First-principles data

compound; space group; case; method; result; expt.
Ag2MgS4Sn; I-42m; -; MS1; hole effective mass mh* harmonically averaged over directions 0.477 mₑ; -
Ge3PbSSe3; Cm; [010] axis strained by -2.25%, remaining dimensions unchanged; r²SCAN+rVV10; "ΔE vs. the undeformed cell 3.843 meV per atom; σ (uniaxial, tension positive) -2.334 GPa"; -
Li2PbRaSe4; I-42m; -; PBEsol; "hole effective mass mh* harmonically averaged over directions 0.722 mₑ; GH 15.25 GPa; Young's modulus E in the Hill approximation 39.59 GPa; single-crystal elastic constant C11 57.26 GPa; single-crystal elastic constant C12 29.09 GPa"; -
As3Ga5NP; Cm; P = 6 GPa; HSE06; theoretical lowest direct band-gap energy E_dir 0.921 eV; -
Sc6Se5; C2/m; -; HSE06; E_f -1.57 eV per atom; -
Ag3I6Rb; Cmmm; P = 1.5 GPa; HSE06; theoretical band gap 0.00 eV; -
CN2V3W; Imm2; +2.4% biaxial strain parallel to (010); PET-OMAD-S (machine-learned potential); "ΔE vs. the undeformed cell 21.56 meV per atom; mean in-plane normal stress in the tension-positive convention 13.50 GPa"; -
Y3NbO7; Pnma; on the lattice of La3NbO7; HSE06; theoretical lowest direct band-gap energy E_dir 4.378 eV; -
NiCuAl4; P3m1; -3% biaxial strain in the (10-10) plane, other dimensions held; PET-OMat-S (machine-learned potential); "ΔE vs. the undeformed cell 22.46 meV per atom; mean in-plane normal stress in the tension-positive convention -9.198 GPa"; -
C4OS5; Pc; P = 2 GPa; r²SCAN+D3(BJ); volume 16.1 Å3/atom; C4OS5 (Pc) at ambient pressure: volume = 18.66 Å³/atom (294 K, diffraction)
VAlO3; P63/mmc; spins up-down-up-down; PBEsol; average nearest-neighbor distance 1.889 Å; -
AlCuMoNi; P4mm; -; PBEsol; "mass density 8.071 g/cm^3; average nearest-neighbor distance 2.513 Å; unit cell dimension a 2.711 Å; mean bond length between the Mo site and its 14 nearest neighbours 2.784 Å"; -